We ran DFT (PBEsol) on Cs2LaO6Ru (Fm-3m) (remark: without LO-TO splitting) and found that its highest optical phonon frequency at Γ is 744 1/cm.

When Ir2PtAl3 (Cmmm) is calculated with hybrid DFT (HSE06) (remark: doubtful: the average over energy may be far from the value at the Fermi level itself, and can even change the other way), the mean density of states in a window of roughly ±0.2 eV centred on EF is 0.177 states/eV per atom.

We ran hybrid DFT (HSE06) on Ag2Pt6Zn (Fmmm) (+2.4% isotropic strain within the (001) plane) and found that its mean density of states in a window of roughly ±0.2 eV centred on EF is 0.565 states/eV per atom, its E_strain is 12.95 meV atom⁻¹ and its avg. in-plane stress (+ = tension) is 5.008 GPa.

When C10H8N6 (P21/c) (+2.25% shear strain between [100] and [010]) is calculated with rVV10, the E_strain is 0.124 meV atom⁻¹ and the stress in shear is 0.185 GPa.

We ran HSE06+D3(BJ) on C40H42 (P-1) (remark: doubtful) and found that its hole conductivity effective mass (directional harmonic mean) is 3.803 mₑ.

When C12H10N2Te2 (P1) is calculated with PET-OMAD-S+D3(BJ) (machine-learned potential), the mean atomic volume is 10.9 Å³/atom.

We ran DFT (r2SCAN) on AgAl4Cu2Ir (P3m1) (uniaxial strain ∥ [0001]: -1.6%) and found that its mean density of states in a window of roughly ±0.2 eV centred on EF is 0.224 states/eV per atom, its E_strain is 3.227 meV atom⁻¹ and its longitudinal stress in uniaxial tension (+) or compression (−) is -4.120 GPa.

We ran PET-OMat-S (machine-learned potential) on CGaV3 (Pm-3m) and found that its formation energy from the elements is -0.30 eV atom⁻¹.

We ran hybrid DFT (HSE06) on C12H20CoN2O12 (C2/m) and found that its largest single-site spin moment (m_max) is 2.770 Bohr magnetons.

When AlCuIrZr (P4/nmm) is calculated with DFT (PBEsol), the mean atomic volume is 15.4 Å³/atom.

We ran PET-OMat-S (machine-learned potential) on Cd5HgSTe5 (Pmm2) and found that its mean atomic volume is 34.6 Å³/atom.

When CeCs2I6 (Fm-3m) is calculated with hybrid DFT (HSE06) (remark: doubtful: it includes the strain energy of another functional's geometry), the formation energy from the elements is -1.62 eV atom⁻¹.

When Ru2WZn (Fm-3m) is calculated with AM05, the mean atomic volume is 13.7 Å³/atom.

We ran HSE06+D3(BJ) on S2Se2SnTi (Cm) (uniaxial strain ∥ [010]: -1.6%) and found that its mean density of states in a window of roughly ±0.2 eV centred on EF is 0.113 states/eV per atom, its E_strain is 2.134 meV atom⁻¹ and its longitudinal stress in uniaxial tension (+) or compression (−) is -1.841 GPa.

When 1T-Se2Sn (+1.5% isotropic strain within the (10-10) plane) is calculated with N12-SX, the calculated energy gap is 1.36 eV. Measurements on unstrained Se2Sn (P-3m1) find a band gap of 1.0 eV.

When BaMnO6SrZr (F-43m) (uud state) is calculated with HISS, the largest single-site spin moment (m_max) is 2.627 Bohr magnetons and the ΔE vs. the calculation with initially parallel spins is -8.385 meV per Mn atom.

When double perovskite La2LiNbO6 is calculated with hybrid DFT (HSE06), the formation energy from the elements is -3.23 eV atom⁻¹.

When CO2 (P42/mnm) (at p = 4 GPa) is calculated with rev-vdW-DF2, the B0 is 31 GPa. Measurements on CO2 (Pa-3) at ambient pressure find a bulk modulus of 6.35 GPa (150 K, adiabatic).

We ran DFT (PBEsol) on C2N2Nb3W (P3m1) (remark: doubtful: two programs disagree under PBEsol) and found that its Im(ñ) at 589 nm is 2.080.

We ran hybrid DFT (HSE06) on O6SrTa2 (P4/mmm) and found that its calculated smallest direct gap is 4.182 eV and its median photon energy of the optical transitions is 9.569 eV. Experiment gives O6SrTa2 (orthorhombic, Pnma) a band gap of 4.4 eV.

When Cl3V (C2/m) is calculated with r²SCAN+D3(BJ)+SOC, the largest single-site spin moment (m_max) is 1.870 Bohr magnetons and the maximum on-site orbital magnetic moment (absolute value) is 0.038 Bohr magnetons.

We ran DFT (LDA) on HgK4P2 (R-3m) (+0.5% isotropic strain within the (11-20) plane) and found that its effective mass of electrons is 0.29 mₑ.

When IrCo4Ag3 (P3m1) is calculated with PET-OMat-S (machine-learned potential), the formation energy from the elements is 0.18 eV atom⁻¹.

We ran r²SCAN+SOC on Cu2InSn (P-3m1) (ordered P-3m1 structure with 25% unlike-atom pairs) (remark: doubtful: it includes the strain energy of another functional's geometry) and found that its E_rel (reference: P-3m1 ordering, 50% unlike pairs) is 5.749 meV atom⁻¹.

We ran DFT (r2SCAN) on BiMn2Na3O6 (C2) (+2.25% isotropic strain within the (001) plane) and found that its effective mass of electrons is 1.66 mₑ.

When HfSnTe8Zr2 (P2/m) is calculated with rVV10, the formation energy from the elements is -0.61 eV atom⁻¹.

We ran PET-OMat-S (machine-learned potential) on rhombohedral Bi (R-3m) (uniaxial strain ∥ [11-20]: +1.5%) and found that its E_strain is 1.131 meV atom⁻¹ and its longitudinal stress in uniaxial tension (+) or compression (−) is 0.663 GPa.

We ran DFT (PBEsol) on C5RuSe5 (C2/c) (at p = 4 GPa) and found that its calculated energy gap is 0.79 eV.

We ran PET-OMat-S+D3(BJ) (machine-learned potential) on Se (R-3m) and found that its mean atomic volume is 24.4 Å³/atom. Measurements on Se (P21/c) find a volume of 30.13 Å³/atom (diffraction).

We ran DFT (PBEsol) on CuGeP3Si (Cm) (ordered Cm structure with 57% unlike-atom pairs) and found that its mean density of states in a window of roughly ±0.4 eV centred on EF is 0.209 states/eV per atom and its E_rel (reference: Cm ordering, 71% unlike pairs) is 42.73 meV atom⁻¹.

We ran DFT (PBEsol) on Al4Co5Ti (P4/mmm) (uniaxial strain ∥ [110]: +2%) and found that its mean atomic volume is 11.8 Å³/atom.

We ran PET-MAD-S 1.6 (machine-learned potential) on Mg2S2SnTe (I4/mmm) and found that its mean atomic volume is 23.6 Å³/atom.